| formula | space group | case | theory | remark | result | measured |
|---|---|---|---|---|---|---|
| La<sub>3</sub>Sc | Imm2 | +2.4% axial strain along [010] at fixed cross-section | r2SCAN | - | mean Fermi velocity ⟨v<sub>F</sub>⟩ 1.827 10⁵ m/s; strain energy per atom 3.210 meV atom⁻¹; σ (uniaxial, tension positive) 1.276 GPa | - |
| AsBInP | R3m | - | PBE | - | formation energy per atom 0.3 eV per atom | - |
| TiNbRuAl | F-43m | at 7.5 GPa | revTPSS | - | density of states within about 0.2 eV of the Fermi energy 1.191 states/eV per atom; mean Fermi velocity ⟨v<sub>F</sub>⟩ 2.629 10⁵ m/s | - |
| L10 NiFe | P4/mmm | at 3 GPa | PBEsol | - | magnetization M 1.6 μ_B/atom | Fe0.5Ni0.5 (alloy, Fm-3m) at ambient pressure: saturation moment per atom 1.65 μB (magnetisation) |
| half-Heusler AuLuSn | - | P = 2 GPa | PBE+SOC | - | density of states within about 0.2 eV of the Fermi energy 0.089 states/eV per atom | - |
| LaNb<sub>2</sub>O<sub>8</sub>Y | C2 | - | MACE-MPA-0+D3(BJ) (machine-learned potential) | - | minimum optical phonon frequency ω<sub>min</sub> at the Γ point (imaginary modes negative) 116.9 cm-1 | - |
| 2H-NbSe<sub>2</sub> | - | (0001) plane strained biaxially by +1%, remaining dimensions unchanged | PBE+D3(BJ) | - | calculated band gap E<sub>g</sub> 0.0 eV | unstrained NbSe2 (P63/mmc): band gap 0 eV (a metal, no gap) |
| Mo3Cr3Si2 | R32 | +3% uniaxial strain along [0001] | PBEsol | - | average transverse strain -0.811 % | - |
| AsBrZr | - | ultrathin sheet, +4% in-plane biaxial strain | HSE06 | doubtful | IP 6.9 eV | - |
| CKNO | R3m | - | PBEsol | - | electron effective mass 0.67 mₑ | - |
| IrPdSi<sub>2</sub> | Pmn2<sub>1</sub> | - | r²SCAN+rVV10 | doubtful: it includes the strain energy of another functional's geometry | formation energy per atom -0.7 eV per atom | - |
| monoclinic ClKO<sub>3</sub> | - | - | HSE06 | - | calculated band gap E<sub>g</sub> 7.2 eV | band gap 8.0 eV (reflection and photoemission yield spectra) |
| rhombohedral AlLaO<sub>3</sub> | R-3c | - | LDA | - | formation energy per atom -3.7 eV per atom | formation enthalpy -1801.6 kJ/mol, or -3.7345 eV/atom (perovskite, 298 K) |
| Co<sub>2</sub>Cu<sub>4</sub>NiPt | P4mm | - | PBE | - | calculated band gap E<sub>g</sub> 0.0 eV | - |
| Sn | Fm-3m | -1.2% uniaxial strain along [111] | PBEsol | - | density of states within about 0.2 eV of the Fermi energy 0.529 states/eV per atom; mean Fermi velocity ⟨v<sub>F</sub>⟩ 14.98 10⁵ m/s | - |
| Fe<sub>5</sub>W<sub>3</sub> | Im-3m | at the lattice parameters of Mo<sub>5</sub>W<sub>3</sub> | AM05 | - | density of states within about 0.2 eV of the Fermi energy 1.003 states/eV per atom; DOS spin polarization near E<sub>F</sub> 30.76 %; maximum local spin moment 2.834 Bohr magnetons | - |
| GeSi<sub>7</sub> | C2/m | - | HSE06@PBE | - | calculated band gap E<sub>g</sub> 1.1 eV | - |
| Cr<sub>3</sub>Si<sub>3</sub>V<sub>2</sub> | Ibam | - | PBE | - | magnetization M 0.0 μ_B/atom | - |
| B<sub>4</sub>CrMn | Pmmm | - | r2SCAN | not the ground state | density of states within about 0.4 eV of the Fermi energy 0.345 states/eV per atom; DOS spin polarization near E<sub>F</sub> 10.06 %; maximum local spin moment 2.123 Bohr magnetons | - |
| face-centered cubic Ni | - | - | CHGNet 0.3.0 (machine-learned potential) | - | average volume per atom 11 Å³/atom | volume 10.94 Å³/atom (diffraction) |
| Cd<sub>2</sub>MgO<sub>6</sub>Zn<sub>3</sub> | P3m1 | (0001)-plane biaxial strain: +1% | PBE | - | electron effective mass 0.13 mₑ | - |
| GeSnTe<sub>2</sub> | R-3m | (0001)-plane biaxial strain: +1.2% | LDA | doubtful: the gap is so narrow that the bands may be crossed or inverted | calculated minimum vertical band gap 0.200 eV | - |
| CdTe<sub>6</sub>Zn<sub>5</sub> | C222 | - | LDA | without LO-TO splitting | top zone-centre optical mode 205 cm-1 | - |
| BrPTi | P3m1 | (0001)-plane biaxial strain: -1% | PBE+D3(BJ) | doubtful | mean electronic dielectric constant ε<sub>∞</sub> 16.22; n<sub>∞</sub> (orientational average) 4.028 | - |
| Ge<sub>2</sub>PbSi | P3m1 | at the lattice parameters of SnSiGe<sub>2</sub> | LDA | - | density of states within about 0.2 eV of the Fermi energy 0.086 states/eV per atom | - |
| ReMoO6 | P4/mmm | at 7.5 GPa | optB88-vdW | - | density of states within about 0.2 eV of the Fermi energy 0.157 states/eV per atom | - |
| SeTe<sub>7</sub>WZr<sub>3</sub> | Pm | - | r²SCAN+rVV10 | - | density of states within about 0.4 eV of the Fermi energy 0.482 states/eV per atom | - |
| HfSiO4 | P21 | -2% biaxial strain in the (001) plane | B3LYP+D3(BJ) | - | calculated band gap E<sub>g</sub> 6.6 eV | unstrained HfSiO4 (amorphous): band gap 6.0 eV |
| α-N<sub>4</sub>Si<sub>3</sub> | - | - | r2SCAN | - | directionally averaged hole effective mass (harmonic mean) 1.387 mₑ | - |
| CuNiSn2 | P-3m1 | - | PBE | - | density of states within about 0.2 eV of the Fermi energy 0.407 states/eV per atom; mean Fermi velocity ⟨v<sub>F</sub>⟩ 8.374 10⁵ m/s | - |
| monoclinic GaInO<sub>3</sub> | C2/m | (001)-plane biaxial strain: +0.8% | PET-OMAD-S (machine-learned potential) | - | average volume per atom 13 Å³/atom | unstrained GaInO3 (P63/mmc): volume 11.42 Å³/atom (diffraction) |
| CoNiPd | P3m1 | - | SevenNet-0 (machine-learned potential) | without LO-TO splitting | top zone-centre optical mode 271 cm-1 | - |